| formula | space group | case | method | remark | result | observed |
|---|---|---|---|---|---|---|
| rhombohedral CoIrNiPdSi$_8$ | R3m, no. 160 | - | DFT-PBEsol | - | near-Fermi-level density of states (DOS, window half-width ≈ 0.4 eV) 0.233 states/eV per atom | - |
| tetragonal AlGaSb$_4$Sc$_2$ | P4/mmm, no. 123 | - | MS2 | - | near-Fermi-level density of states (DOS, window half-width ≈ 0.2 eV) 0.489 states/eV per atom | - |
| CuPt-ordered Ga2PAs | R3m | - | PW91 | - | calculated electronic band gap 1.0 eV | Ga2PAs (alloy, F-43m): band gap 2.0 eV (300 K) |
| tetragonal AuGaRe$_2$ | P4/mmm, no. 123 | - | revPBE | - | near-Fermi-level density of states (DOS, window half-width ≈ 0.2 eV) 0.808 states/eV per atom; average Fermi velocity 4.446 10⁵ m/s | - |
| CuCrOS | Pm | - | DFT-PBE | doubtful | m$_e$* 1.38 m0 | - |
| monoclinic Co$_5$NiPd | Cm, no. 8 | +1% biaxial strain parallel to (001) | MACE-MPA-0 (machine-learned potential) | - | E$_{strain}$ 2.081 meV/atom; mean biaxial stress (tension positive) 2.790 GPa | - |
| trigonal Ag$_2$AlCu | P3m1, no. 156 | +0.8% [11$\bar{2}$0] uniaxial strain | DFT-PBEsol | - | calculated electronic band gap 0.0 eV | - |
| MgCuO2 | Amm2 | - | DFT-PBE | - | E$_f$ -1.6 eV per atom | - |
| TiSi3O8 | P3m1 | on the lattice of GeSi3O8 | DFT-PBEsol | - | mean nearest-neighbour distance 1.607 angstrom; mean distance between the titanium site and the 4 closest atoms 1.753 angstrom | - |
| orthorhombic Co$_2$La$_3$Ni$_{11}$Si$_2$ | Cmmm, no. 65 | - | DFT-PBE | - | maximum atom-resolved spin moment 0.320 Bohr magnetons | - |
| CsCl-type HfRu | - | - | DFT-r2SCAN | - | elastic tensor component C$_{44}$ 88.26 GPa; isotropic Poisson ratio (VRH) 0.279; longitudinal wave velocity of the polycrystalline aggregate 5.103 km/s; isotropic aggregate V$_S$ 2.826 km/s; Debye temperature from elastic wave velocities 366.0 K | - |
| Sc2CaSnO6 | R3 | - | DFT-r2SCAN | - | calculated electronic band gap 4.0 eV | - |
| orthorhombic BaO$_6$PbSn$_2$ | Pmm2, no. 25 | under 4 GPa | HSE06@PBE | - | calculated direct gap E$_g$,dir 3.300 eV | - |
| cubic antiperovskite lithium oxychloride | - | - | GW (G0W0 from PBE) | - | calculated electronic band gap 7.2 eV | - |
| Mg2ZnO3 | C2/m | -3% biaxial strain in the (001) plane | mBJ | - | calculated direct gap E$_g$,dir 4.903 eV | - |
| PbGa4 | P4/nbm | - | DFT-PBEsol | doubtful | length of lattice vector a 5.347 angstrom; lattice parameter c 7.467 angstrom | - |